Calculated properties

| compound | space group | system | experiment | functional | result |
|---|---|---|---|---|---|
| Ti$_{6}$C$_{5}$N | #164 | - | - | r2SCAN meta-GGA | density ρ 4.969 g/cm^3; nearest-neighbor distance averaged over all atoms 2.143 Å; unit cell dimension a 3.055 Å; c 14.94 Å; average distance from the Ti site to its 6 nearest neighbors 2.159 Å |
| SiSn | #8 | - | - | DFT (PBEsol) | density ρ 4.602 g/cm^3; nearest-neighbor distance averaged over all atoms 2.481 Å; unit cell dimension a 13.96 Å; cell length b 4.190 Å; c 5.990 Å; cell angle beta (conventional cell) 114.9 degrees |
| Ba2ScNbO6 | Amm2 | - | - | DFT (PBEsol) | density ρ 6.054 g/cm^3; nearest-neighbor distance averaged over all atoms 2.134 Å; unit cell dimension a 8.220 Å; cell length b 5.817 Å; c 5.834 Å; average distance from the Ba site to its 12 nearest neighbors 2.918 Å |
| B1 titanium monoxide | - | - | density 4.96 g/cm³ (14% of both cation and anion sites vacant), a = 4.181 Å (NaCl type, disordered vacancies, about 15% on both sites, X-ray diffraction) | DFT (PBEsol) | density ρ 5.609 g/cm^3; nearest-neighbor distance averaged over all atoms 2.114 Å; unit cell dimension a 4.229 Å; average distance from the Ti site to its 6 nearest neighbors 2.114 Å |
| LuScO$_{2}$I$_{2}$ | #99 | - | - | PBE+D3(BJ) | density ρ 6.565 g/cm^3; nearest-neighbor distance averaged over all atoms 2.509 Å; unit cell dimension a 3.768 Å; c 9.009 Å; average I-site bond length (first coordination sphere) 3.579 Å |
| B1 zirconium monocarbide | - | - | density 6.66 g/cm³ (face-centred cubic, ceramic), a = 4.7 Å | DFT (PBE) | density ρ 6.552 g/cm^3; nearest-neighbor distance averaged over all atoms 2.356 Å; unit cell dimension a 4.712 Å; average distance from the Zr site to its 6 nearest neighbors 2.356 Å |
| Ag$_{2}$HgSnSe$_{4}$ | #121 | - | Ag2HgSnSe4 (orthorhombic, Pmn21): density 6.523 g/cm³ (calculated from X-ray cell) | DFT (PBEsol) | density ρ 6.447 g/cm^3; nearest-neighbor distance averaged over all atoms 2.595 Å; unit cell dimension a 6.014 Å; c 12.12 Å; average distance from the Ag site to its 4 nearest neighbors 2.591 Å |
| CrTaC2 | P4/mmm | - | - | DFT (PBE) | density ρ 10.31 g/cm^3; nearest-neighbor distance averaged over all atoms 2.168 Å; unit cell dimension a 3.089 Å; c 4.336 Å; average distance from the Cr site to its 6 nearest neighbors 2.179 Å |
| Cu3Au-type Pt$_{3}$Mn | - | alternating spin-up and spin-down (111) planes | - | DFT (PBE) | density ρ 17.50 g/cm^3; nearest-neighbor distance averaged over all atoms 2.780 Å |
| KLaHf$_{2}$O$_{6}$ | #225 | - | - | DFT (PBE) | density ρ 7.449 g/cm^3; nearest-neighbor distance averaged over all atoms 2.235 Å; unit cell dimension a 8.256 Å; minimum nearest-neighbour distance for Hf 2.064 Å |
| Mg6ZnS7 | R-3m | - | - | DFT (PBE) | density ρ 2.923 g/cm^3; nearest-neighbor distance averaged over all atoms 2.601 Å; unit cell dimension a 3.685 Å; c 63.12 Å; average distance from the S site to its 6 nearest neighbors 2.605 Å |
| cubic mercuric telluride | #216 | uniaxial [001] strain of +0.8% | unstrained HgTe (cubic, F-43m): density 8120 kg/m³ | DFT (PBEsol) | density ρ 7.862 g/cm^3; nearest-neighbor distance averaged over all atoms 2.824 Å; shortest Hg–X distance (X in the first shell) 2.824 Å; d$_{max}$ from Hg to its first coordination shell 2.824 Å; strain averaged over the two transverse directions -0.335 % |
| PbSn | #221 | - | - | DFT (PBEsol) | density ρ 9.586 g/cm^3; nearest-neighbor distance averaged over all atoms 3.322 Å; unit cell dimension a 3.836 Å; minimum nearest-neighbour distance for Pb 3.322 Å |
| ZnAl2PbO6 | P-6m2 | - | - | DFT (PBE) | density ρ 5.884 g/cm^3; nearest-neighbor distance averaged over all atoms 2.034 Å; unit cell dimension a 3.417 Å; c 11.79 Å; average distance from the Al site to its 7 nearest neighbors 2.221 Å |
| ScYN$_{2}$ | #123 | - | - | DFT-LDA | density ρ 5.351 g/cm^3; nearest-neighbor distance averaged over all atoms 2.320 Å; unit cell dimension a 3.290 Å; c 4.640 Å; average distance from the Y site to its 6 nearest neighbors 2.324 Å |
| Ge2OS | P-4m2 | - | - | rev-vdW-DF2 | density ρ 4.433 g/cm^3; nearest-neighbor distance averaged over all atoms 2.357 Å; unit cell dimension a 4.136 Å; c 4.233 Å; average distance from the Ge site to its 4 nearest neighbors 2.357 Å |